crystal, space group, case, method, remark, result, measured
tetragonal LuBaTe2F, P4/mmm, -, HSE06, -, volume 30.7 Å³/atom, -
rhombohedral Ti3La4O12, R-3, "+3.6% shear, axes [11-20] and [1-100]", r2SCAN, -, energy relative to the unstrained cell 4.706 meV/atom; shear stress 3.399 GPa, -
CaYLi2Sn2, P-3m1, -, HSE12s, -, calculated band gap 0.00 eV, -
V6WFe, Amm2, +1% biaxial strain in the (001) plane, AM05, -, calculated band gap 0.00 eV, -
B2 GaIr, -, -, HSE06, -, calculated band gap 0.00 eV, -
trigonal MoTaSi2C4, P3m1, "P3m1-type order, 10% pairs of dissimilar atoms", N12-SX, -, density of states within about 0.4 eV of the Fermi level 0.238 states/eV per atom, -
trigonal BiMgKBr6, P312, external pressure of 3 GPa, PBEsol, -, volume 29.9 Å³/atom, -
trigonal VTaSnS6, P-31c, -, SevenNet-l3i5 (machine-learned potential), doubtful: it includes the strain energy of another functional's geometry, formation energy -0.71 eV/atom, -
trigonal PdRbCsSi2, P3m1, -, r2SCAN, -, bulk modulus 19 GPa, -
triclinic C18H16N2O4, P-1, external pressure of 4.5 GPa, r2SCAN+D3(BJ)-ATM, -, volume 7.8 Å³/atom, "C18H16N2O4 (P-1) at ambient pressure: volume = 9.92 Å³/atom (293 K, diffraction)"
Sb2Te3, P-3m1, -, GW (G0W0@r2SCAN), -, calculated band gap 0.59 eV, "Sb2Te3 (rhombohedral, R-3m): band gap = 0.3 eV"
cubic MnCrHf2, Fm-3m, -1% [111] uniaxial strain, HSE06, -, density of states within about 0.2 eV of the Fermi level 0.280 states/eV per atom; spin polarisation near the Fermi level -65.14 %; largest spin moment on one atom 3.220 μB, -
tetragonal PdMn2Hf3, P4/mmm, under biaxial strain of +2% in the (110) plane, optB88-vdW, -, density of states within about 0.2 eV of the Fermi level 0.522 states/eV per atom, -
monoclinic K2Mg2SbBi, P21/m, -, rSCAN, doubtful: it includes the strain energy of another functional's geometry, energy relative to the P4mm order -0.449 meV/atom, -
K2YBiS4, P2/m, -, r2SCAN, -, shear modulus (Hill average) 28.17 GPa; Young's modulus (Hill average) 69.97 GPa; Poisson's ratio (Hill average) 0.242; longitudinal speed of sound in a polycrystal 4.584 km/s; transverse speed of sound in a polycrystal 2.675 km/s, -
trigonal SnAlO3, P-31m, -, r2SCAN, -, elastic Debye temperature 453.1 K, -